DFT results

Within hybrid DFT (HSE06), Cd3S2Se (R3m) is found to have a calculated smallest direct gap of 1.726 eV. When AgInS2 (chalcopyrite, I-42d) is measured, the band gap is 1.9 eV. Within revPBE0, CuAu-type AgInS2 is found to have a calculated smallest direct gap of 2.093 eV. Within DFT (r2SCAN), InAl2N3 (P3m1) (+0.75% biaxial strain in the (10-10) plane) is found to have a calculated smallest direct gap of 1.311 eV. Rb3TeH (Pm-3m) was studied in DFT (LDA), where its calculated smallest direct gap equals 2.403 eV. Sc2InN3 (P-3m1) (+1% uniaxial strain along [0001], other dimensions held) was studied in evGW0@PBEsol, where its calculated smallest direct gap equals 3.400 eV. As measured, unstrained Cu2ZnGeS4 (I-4) has a band gap of 2.07 eV (300 K, optical transmission). kesterite Cu2ZnGeS4 (+1% biaxial strain in the (100) plane) was studied in r2SCAN+rVV10, where its calculated smallest direct gap equals 1.013 eV. FrK4Br5 (Immm) (+1.2% uniaxial strain along [010]) was studied in HSEsol, where its calculated smallest direct gap equals 5.147 eV. Within PBE0-1/3, SrMgAsBr (P4/nmm) is found to have a calculated smallest direct gap of 3.551 eV.